Ce2Zn6Ge3 (P-62m): theory against experiment

Volume. Calculations give 18.79 Å³/atom with DFT-r2SCAN. Experiment gives 19.10 Å³/atom (diffraction).

Net moment. Calculations give 0 μB/atom with DFT-r2SCAN. In the lab it is 0.1455 μB (saturation moment per atom, 2 K, magnetization at 6 T).